Computed values

- UAsSe [P4/nmm, #129]: optB86b-vdW magnetic moment per atom 0.78 μ_B/atom [experimental value: saturation moment per atom 0.43 μB (4.2 K, spontaneous moment from easy-axis magnetisation)]
- HfZr2VN4 [Cm, #8], +1.5% uniaxial strain along [100]: DFT-PBEsol magnetic moment per atom 0.00 μ_B/atom
- Rb2AgCrI6 [P-3m1], spins alternating (10-10) planes: hybrid DFT (HSE06) magnetic moment per atom 0.00 μ_B/atom
- SrCu2NiF8 [P2/m]: SOGGA (remark: not the ground state) magnetic moment per atom 0.33 μ_B/atom
- MoWFe2As4 [Pm, #6]: DFT-PBEsol magnetic moment per atom 0.48 μ_B/atom
- Na2Fe2OSe2 [I4/mmm, #139], spins 90° spiral: DFT (LDA) magnetic moment per atom 0.00 μ_B/atom
- Co2Te [Cmcm]: r2SCAN+rVV10 magnetic moment per atom 1.04 μ_B/atom
- thortveitite-type manganous pyrophosphate [C2/m, #12]: DFT-PBEsol magnetic moment per atom 0.91 μ_B/atom
- manganese distannide (MnSn2) [I4/mcm, #140], +0.8% uniaxial strain along [001]: DFT-PBEsol magnetic moment per atom 0.69 μ_B/atom
- Ca2OsBiO6 [R-3, #148], -2% biaxial strain in the (0001) plane: DFT-PBEsol magnetic moment per atom 0.29 μ_B/atom
- Na2RuBr6 [R-3, #148]: PBEsol+SOC magnetic moment per atom 0.22 μ_B/atom
- dicobalt boride (Co2B) [I4/mcm, #140], +1% uniaxial strain along [110], other dimensions held: DFT (r2SCAN) magnetic moment per atom 0.90 μ_B/atom [experimental value: Co2B (I4/mcm): net moment 0.54 μB/atom (at a low temperature, by magnetometry, on a single crystal)]
- SrVF6 [R-3m, #166], on the lattice of BaVF6: hybrid DFT (HSE06) magnetic moment per atom 0.12 μ_B/atom
- Fe10CoPd [C2/m, #12], +2% uniaxial strain along [010]: DFT-PBEsol magnetic moment per atom 2.27 μ_B/atom
- NdIrSb [I41md, #109]: MS-B86bl magnetic moment per atom 1.03 μ_B/atom
- CrGa3 [I4/mmm, #139], on the lattice of CrAl3: HISS magnetic moment per atom 0.91 μ_B/atom